First-principles data

We ran HSE06+D3(BJ) on beta-InSe in P63/mmc and found that its theoretical largest eigenvalue gap in the neighborhood of the Fermi level is 1.247 eV and its theoretical E_gap (HOMO-LUMO) is 1.247 eV. Measurements on it find a band gap of 1.34 eV (as the energy of the lowest free exciton, at 17 K, by optical absorption, on a single crystal).
When substitutional Nb on the Ge site in kesterite copper zinc germanium sulfide (substituted fraction x = 1/4) is calculated with HSE06 hybrid DFT (remark: doubtful), the theoretical largest eigenvalue gap in the neighborhood of the Fermi level is 0.821 eV. When undoped Cu2ZnGeS4 (I-4) is measured, the band gap is 2.25 eV (single crystal, spectroscopic ellipsometry at room temperature).
We ran DD-RSH-CAM on substitutional Bi on the Ca site (site 1 of 3) in monoclinic Ca5SrO6 in C2/m (substituted fraction x = 1/15) and found that its theoretical largest eigenvalue gap in the neighborhood of the Fermi level is 2.722 eV, its theoretical E_gap (HOMO-LUMO) is 2.711 eV, its cell spin magnetic moment is 1 μB and its largest single-site spin moment (m_max) is 0.203 μB.
When a neutral Ba vacancy in cubic In2BaO4 in Fd-3m (28 atoms per supercell) is calculated with RS-DDH (remark: doubtful), the theoretical largest eigenvalue gap in the neighborhood of the Fermi level is 2.055 eV. Experiment gives undoped In2BaO4 (monoclinic, P21/c) a band gap of 2.8 eV (powder, diffuse reflectance).
When a neutral Nb-on-Ag antisite defect (site 2 of 3) in tetragonal NbTaAg6S8 in P-4m2 (32 atoms per supercell) is calculated with HSE06 hybrid DFT (remark: doubtful), the theoretical largest eigenvalue gap in the neighborhood of the Fermi level is 1.248 eV.
We ran DFT (PBEsol) on rhombohedral Al3Ga3ScN7 in R3m and found that its theoretical largest eigenvalue gap in the neighborhood of the Fermi level is 1.359 eV and its theoretical E_gap (HOMO-LUMO) is 1.359 eV.
We ran MGGAC on a neutral Te-on-Se antisite defect in trigonal Ag2SrSeTe in P3m1 (30 atoms per supercell) and found that its theoretical largest eigenvalue gap in the neighborhood of the Fermi level is 1.435 eV and its theoretical E_gap (HOMO-LUMO) is 1.435 eV.
When substitutional Bi on the Mn site in cubic MnK2H6 in Fm-3m (substituted fraction x = 1/4) is calculated with DD-RSH-CAM (remark: doubtful), the theoretical largest eigenvalue gap in the neighborhood of the Fermi level is 1.760 eV.
When a neutral Te-on-Se antisite defect (site 2 of 2) in triclinic Pb7S2Se3Te2 in P-1 (28 atoms per supercell) is calculated with HSE06 hybrid DFT, the theoretical largest eigenvalue gap in the neighborhood of the Fermi level is 0.850 eV and the theoretical E_gap (HOMO-LUMO) is 0.850 eV.
We ran HSE06 hybrid DFT on Cu substituting for Zn in Hg3Zn2Te5 in Cm (1 in 6) and found that its theoretical largest eigenvalue gap in the neighborhood of the Fermi level is 0.620 eV and its theoretical E_gap (HOMO-LUMO) is 0.000 eV.
We ran CAM-B3LYP on beta-KP2SbSe6 in P21 and found that its theoretical largest eigenvalue gap in the neighborhood of the Fermi level is 5.215 eV and its theoretical E_gap (HOMO-LUMO) is 5.215 eV.
We ran HSE06 hybrid DFT on a neutral Ac vacancy in trigonal FeAcNaH6 in P3m1 (54 atoms per supercell) and found that its theoretical largest eigenvalue gap in the neighborhood of the Fermi level is 2.418 eV, its theoretical E_gap (HOMO-LUMO) is 2.418 eV, its cell spin magnetic moment is 3 μB and its largest single-site spin moment (m_max) is 0.937 μB.